First-principles data

Compound & Symmetry & Functional & Bulk elastic modulus [GPa] & experiment \\
\hline
Mg-Zr-Sc compound Mg₂Zr₂Sc & I4/mmm & r2SCAN meta-GGA & 64 & - \\
Cr-Ir compound Cr₈Ir & I4/mmm & PET-OMat-S (machine-learned potential) & 220 & - \\
Rh-Cu-Al compound RhCu₄Al₅ & C2/m & MACE-MPA-0 (machine-learned potential) & 126 & - \\
Al4 P4 S1 Zn1 & R3m & SevenNet-0 (machine-learned potential) & 81 & - \\
W2B3 & Cmcm & r2SCAN meta-GGA & 346 & - \\
Ag3 Nb1 Se1 Te3 & R3m & GGA-PBEsol & 25 & - \\
La-Au-Sn compound La₃Au₂Sn₄ & C2/m & GGA-PBEsol & 68 & - \\
USb2 & P4/nmm & MACE-MPA-0 (machine-learned potential) & 76 & bulk modulus = 68.7 GPa (tetragonal anti-Cu2Sb type, 300 K, powder X-ray diffraction in diamond anvil cell) \\